{"formula": "Zr3Sn", "sg": "Cmcm", "case": "no spin", "measured": "Zr3Sn (Pm-3n): volume = 22.31 Å³/atom (diffraction)", "xc": "DFT-r2SCAN", "V/N [Å³ per atom]": 23}